Be1 Ge1 N2 [Pna2₁], (010) face | band alignment in G0W0 (on r2SCAN's bands) | ionisation energy by G0W0 at the most stable face 7.60 eV | electron affinity by G0W0 2.05 eV
Er2 Li1 O16 Tl2 W4 [P1] | r2SCAN+U (remark: 4f levels left out) | computed least direct gap 1.53 eV
Ca2 Ru1 Zn3 [R3̄m], (011̄2) face | DFT (r2SCAN) | work function 3.0 eV
Hg1 Se4 Te1 Zn4 [Imm2] | a fit to the RPA's screening (on r2SCAN's bands) | inverse range of the screening 1.19 Å⁻¹
Au1 Cu1 Te4 [P2/c] | r2SCAN+rVV10 | density 7.95 g/cm³ | energy above competing phases -11 meV/atom | cohesive energy 3.03 eV/atom | states at Fermi level 0.07 per eV per atom [lab value: Au1 Cu1 Te4 (kostovite, Pma2): density 7.94 g/cm³ (calculated from cell)]
Gd2Si2O7 [P21/c], neutral Si vacancy, Si-rich | DFT (r2SCAN) | defect formation energy 12.0 eV
Y5Si3 [P63/mcm], (11-22) surface | DFT (r2SCAN) | work function 3.2 eV [lab value: Y5Si3 (P63/mcm): work function 3.5 eV]
Pt1 Sc1 Sr1 [P4/nmm] | r2SCAN+rVV10 | volume 27 Å³ per atom
SrPr4Sn15C [P4/mmm], no spin | DFT (r2SCAN) | volume 26 Å³ per atom
FeB-type titanium monosilicide [Pnma] | DFT (LDA) | energy of formation -0.9 eV per atom [lab value: formation enthalpy -145 kJ/mol (direct reaction calorimetry)]
Ba1 F1 Mg1 P1 [P4/nmm], gap: HSE06, wavelength: 415, thickness: 500 | r2SCAN with independent particles and HSE06's gap, where absorption reaches 1 per μm (remark: 0.68 eV above the gap) | photon energy at which absorption reaches 1 per μm 3.14 eV
AgO (silver monoxide) [P2₁/c], (110) face | DFT (r2SCAN) | surface energy 1.0 J/m²